First-principles data

Mg2SnSiO6 (space group R3); SevenNet-0 (machine-learned potential); B0: 158 GPa
ordered SrI0.25Cl1.75 (space group Pm); LDA; static k value: 11.2
L12-ordered Fe3Pd, magnetic ordering: ferromagnetic; PBEsol; DOS near EF (about ±0.4 eV): 1.112 states/eV per atom; degree of spin polarisation around EF: -52.04 %; maximum atom-resolved spin moment: 2.661 μ_B
Au2S (space group Pn-3m), at 6 GPa; SevenNet-0+D3(BJ) (machine-learned potential); atomic volume: 22.7 A^3/atom; vs experiment: Au2S (Pn-3m) at ambient pressure: volume 21.09 Å³/atom (diffraction)